Task: estimate the SCAN result for CsN3 (cesium azide) (P4/mmm, No. 123).
Answer: volume 22.6 Å³ per atom

Q: What does hybrid DFT (HSE06) give for Pb3Ga2O6 (I4/mmm)?
A: The volume is 14.1 Å³ per atom.

Q: What does DFT (r2SCAN) give for In2Al2NP3 (Pmm2, No. 25) (+1.5% uniaxial strain along [010])?
A: The volume is 20.1 Å³ per atom.

Task: estimate the r²SCAN+D3(BJ)-ATM result for Ca2In4SO7 (R3m, No. 160).
Answer: volume 14.9 Å³ per atom

When unstrained BaS3 (P21212) is measured, the volume is 24.16 Å³/atom (diffraction).
Q: What does DFT (PBEsol) give for BaS3 (barium trisulfide) (Aea2, No. 41) (-1.2% uniaxial strain along [010])?
A: The volume is 27.0 Å³ per atom.

Task: estimate the DFT (r2SCAN) result for RhCu3Al4 (P4/mmm, No. 123).
Answer: volume 13.0 Å³ per atom

Task: estimate the MS1 result for Ag2PbCdCl6 (R3).
Answer: volume 26.7 Å³ per atom

Experiment gives unstrained YSi2 (P6/mmm) a volume of 17.71 Å³/atom (diffraction).
Task: estimate the hybrid DFT (HSE06) result for ThSi2-type yttrium disilicide (+1.5% uniaxial strain along [100]).
Answer: volume 19.1 Å³ per atom

Q: What does DFT (PBEsol) give for PtPd3 (Cmmm, No. 65)?
A: The volume is 14.6 Å³ per atom.

As measured, MoB (I41/amd) has a volume of 10.23 Å³/atom (diffraction).
Q: What does DFT (PBEsol) give for tetragonal molybdenum monoboride?
A: The volume is 10.2 Å³ per atom.

Task: estimate the DFT (PBEsol) result for InB2AlP4 (Pm).
Answer: volume 16.8 Å³ per atom

Task: estimate the LC-ωPBE result for Cd3SnS3Te (R3m, No. 160).
Answer: volume 27.3 Å³ per atom

As measured, BaSnO3 (Pm-3m) has a volume of 13.87 Å³/atom (diffraction).
Q: What does DFT (PBEsol) give for BaSnO3 (barium stannate) (Imma, No. 74)?
A: The volume is 14.0 Å³ per atom.

Q: What does PET-OMat-S (machine-learned potential) give for ZrPt2O6 (P-31m, No. 162)?
A: The volume is 11.8 Å³ per atom.

Q: What does PET-OMat-S (machine-learned potential) give for MgHfFe4 (F-43m, No. 216)?
A: The volume is 13.4 Å³ per atom.

Task: estimate the r²SCAN+D3(BJ) result for SrHfV2O8 (P-3m1, No. 164).
Answer: volume 15.4 Å³ per atom

Task: estimate the TM result for ZnB2GeO6 (R-3, No. 148).
Answer: volume 8.8 Å³ per atom

Task: estimate the r²SCAN-L result for GaAlB2N4 (R3m) (at 6 GPa).
Answer: volume 8.2 Å³ per atom

Q: What does PET-MAD-S 1.6 (machine-learned potential) give for CsIF (I4/mmm, No. 139)?
A: The volume is 34.4 Å³ per atom.

Q: What does DFT (r2SCAN) give for C2Si3 (R3m, No. 160)?
A: The volume is 11.8 Å³ per atom.

Q: What does r²SCAN+rVV10 give for LiSnAs (P3m1, No. 156)?
A: The volume is 23.8 Å³ per atom.

Task: estimate the PET-OMat-S (machine-learned potential) result for AgHg2Cu3 (P-3m1).
Answer: volume 16.1 Å³ per atom

Task: estimate the SevenNet-l3i5 (machine-learned potential) result for RbLi2Sb (Fm-3m, No. 225).
Answer: volume 26.1 Å³ per atom

Measurements on unstrained Cu2GeSe3 (Cc) find a volume of 21.48 Å³/atom (293 K, diffraction).
Task: estimate the hybrid DFT (HSE06) result for orthorhombic copper germanium selenide (-1% biaxial strain in the (001) plane).
Answer: volume 21.7 Å³ per atom

Q: What does SevenNet-l3i5 (machine-learned potential) give for CdIn2GeSbAs3 (Cm) (+0.75% uniaxial strain along [010])?
A: The volume is 29.7 Å³ per atom.

Q: What does vdW-DF-cx give for InGa3AlSb5 (R3m, No. 160)?
A: The volume is 30.2 Å³ per atom.

Task: estimate the rSCAN result for SrZn2In (F-43m).
Answer: volume 23.1 Å³ per atom

Q: What does hybrid DFT (HSE06) give for Hf2CO (P4/nmm, No. 129)?
A: The volume is 12.1 Å³ per atom.

Q: What does DFT (r2SCAN) give for SnSi2Ge3 (Cm, No. 8) (-2% biaxial strain in the (001) plane)?
A: The volume is 22.9 Å³ per atom.

Q: What does DFT (PBEsol) give for Y4ScAlN6 (C2/m, No. 12)?
A: The volume is 12.9 Å³ per atom.

Q: What does DFT (PBEsol) give for Ca4SeTe3 (R3m, No. 160)?
A: The volume is 40.6 Å³ per atom.

Q: What does hybrid DFT (HSE06) give for Ti5SnIn2O2 (I4/mmm, No. 139)?
A: The volume is 15.9 Å³ per atom.